compound & symmetry & system & theory & remark & result & measured \\
\hline
rhombohedral TaSi$_4$C$_5$ & R3m & - & DFT-PBEsol & - & V/N 11.1 Å^3/atom & - \\
trigonal HgSiN$_2$ & P3m1 & P = 10 GPa & DFT (r2SCAN) & - & V/N 11.6 Å^3/atom & - \\
orthorhombic GeSi$_7$ & Amm2 & - & DFT (LDA) & - & directionally averaged hole effective mass (harmonic mean) 0.210 m_e & - \\
monoclinic In$_{2}$GaAlSb$_{4}$ & Pm & - & PET-OMat-S (machine-learned potential) & - & V/N 33.2 Å^3/atom & - \\
rutile magnesium fluoride & P4$_2$/mnm & - & DFT-PBE & - & lowest zone-center optical phonon frequency (negative if imaginary) 90.72 1/cm; mean electronic dielectric constant ε$_∞$ 1.971; static refractive index n(0) averaged over directions 1.404; refractive index difference n$_e$ − n$_o$ 0.012 & electronic permittivity 1.91 (rutile), refractive index 1.38 (approximate), size of the birefringence 0.012 (single crystal, at 589.3 nm) \\
In3Ga3As4Sb2 & Cm & - & vdW-DF & - & E$_{form}$ -0.23 eV atom⁻¹ & - \\
AlSbP2Br2 & P2/m & on the lattice of AlSbP2Cl2 & DFT-PBEsol & - & calculated band gap 0.00 eV & - \\
rhombohedral AlMnLa$_2$O$_6$ & R$\bar{3}$ & - & DFT-PBE & - & V/N 11.7 Å^3/atom & - \\
orthorhombic HfZrO$_4$ & Cmmm & - & GW (G0W0@PBE) & - & calculated band gap 5.27 eV & - \\
Ni3Cu2SnO8 & P63mc & - & DFT (r2SCAN) & - & largest single-site spin moment (m$_{max}$) 1.290 Bohr magnetons & - \\
monoclinic AlYSc$_2$N$_4$ & Cm & - & PET-OMat-S (machine-learned potential) & - & isotropic shear modulus μ (Hill approximation) 113.4 GPa; VRH Young's modulus 277.5 GPa; ν$_{VRH}$ 0.224; longitudinal sound speed in the polycrystalline material 8.294 km/s; transverse sound velocity v$_t$ of the polycrystalline aggregate 4.949 km/s; Debye temperature from elastic wave velocities 717.6 K & - \\
tetragonal YSi$_2$NbO$_8$ & I$\bar{4}$ & -2.4% equibiaxial strain in (001) & SevenNet-l3i5 (machine-learned potential) & - & total energy per atom referenced to zero strain 14.17 meV per atom; average of the two in-plane principal stresses (tension taken as positive) -9.376 GPa & - \\
orthorhombic VTi$_2$WSi$_4$ & Pmm2 & (001) biaxial strain, ε$_∥$ = -2.25%, ε$_⊥$ = 0 & DFT-PBEsol & - & D(E) averaged from about 0.2 eV below to about 0.2 eV above E$_F$ 0.532 states/eV per atom & - \\
Hf2Ag & I4/mmm & - & AM05 & - & V/N 19.9 Å^3/atom & - \\
zinc-blende gallium nitride & - & +0.75% strain applied along the [111] axis & MACE-MPA-0+D3(BJ) (machine-learned potential) & - & total energy per atom referenced to zero strain 0.685 meV per atom; uniaxial stress (tension positive) 2.566 GPa & - \\
BaCuO2 & Cmmm & - & MACE-MPA-0 (machine-learned potential) & - & E$_{form}$ -1.67 eV atom⁻¹ & - \\
rock-salt sodium chloride & Fm$\bar{3}$m & - & DFT (r2SCAN) & doubtful & average nearest-neighbor distance 2.790 Å & - \\
tetragonal SrBr$_2$ (strontium bromide) & P4$_2$/mnm & - & vdW-DF-C09 & - & V/N 36.8 Å^3/atom & SrBr2 (P4/n): volume 32.08 Å³/atom (diffraction) \\
orthorhombic PbSi$_4$CGe$_4$ & Imm2 & +3% equibiaxial strain in (001) & DFT (r2SCAN) & - & V/N 21.3 Å^3/atom & - \\
hexagonal SnIn$_2$CuO$_6$ & P$\bar{6}$m2 & P = 5 GPa & DFT (r2SCAN) & - & volumetric change -2.734 % & - \\
rhombohedral Zn$_7$S$_5$Se$_2$ & R3m & - & Stillinger-Weber (force field) & - & elastic stiffness coefficient c$_{44}$ 25.46 GPa & - \\
Cs2MnGe3O9 & P63/m & - & PBE+U & - & magnetic moment per atom 0.00 μB per atom & - \\
orthorhombic SbB$_3$N$_4$ & Pmm2 & P = 1.5 GPa & LAK & - & D(E) averaged from about 0.4 eV below to about 0.4 eV above E$_F$ 0.088 states/eV per atom & - \\
rhombohedral LiTaO$_3$ (lithium tantalate) & R$\bar{3}$ & ordered, space group R3, 57% unlike pairs & DFT-PBE & - & E$_{form}$ -2.60 eV atom⁻¹ & LiTaO3 (hexagonal, R3c): formation enthalpy -1419.2 kJ/mol (298 K) \\
NiFe & P-6m2 & +3% shear strain between [1-100] and [0001] & DFT-PBEsol & - & magnetic moment per atom 1.54 μB per atom & unstrained Fe0.5Ni0.5 (alloy, Fm-3m): saturation moment per atom 1.56 μB (single crystal, 300 K, disordered, volume magnetization) \\
rhombohedral Al$_2$In$_2$PAs$_3$ & R3m & - & DFT-PBEsol & - & E$_{form}$ -0.31 eV atom⁻¹ & - \\
HfPbO4 & Cmmm & - & MACE-MPA-0 (machine-learned potential) & - & V/N 13.7 Å^3/atom & - \\
willemite-II silicon nitride & - & - & AM05 & - & energy per atom referenced to the P63/m structure 77.72 meV per atom & - \\
cubic Na$_3$SbTe$_4$ & Pm$\bar{3}$m & with the lattice vectors of Ag$_3$SbTe$_4$ & DFT-PBEsol & doubtful & D(E) averaged from about 0.2 eV below to about 0.2 eV above E$_F$ 0.646 states/eV per atom & - \\
tetragonal Hf$_2$Si$_2$PBr & P4mm & - & r2SCAN+SOC & doubtful: it includes the strain energy of another functional's geometry & E$_{form}$ -0.79 eV atom⁻¹ & - \\
Bi$_2$SeTe$_2$ & - & sheet & DFT (LDA) & - & lowest zone-center optical phonon frequency (negative if imaginary) 41.52 1/cm & - \\
tetragonal HfTeF$_2$ & P4/mmm & +2% equibiaxial strain in (001) & WC & without LO-TO splitting & ω$_{max}$(Γ) 356 1/cm & - \\